Calculated properties

At the PBEsol level, carobbiite (potassium fluoride) (+2% [001] uniaxial strain, lateral dimensions fixed) (remark: without LO-TO splitting) shows a highest Γ-point phonon frequency of 184 cm⁻¹. Measurements on unstrained KF (Fm-3m) find a highest zone-centre phonon of 185.8 cm⁻¹. According to LDA (VWN), half-Heusler yttrium palladium bismuthide in F4̄3m has a calculated energy band gap of 0.0 eV. As measured, it has a band gap of 0.1 eV (4.6 K, scanning tunnelling spectroscopy).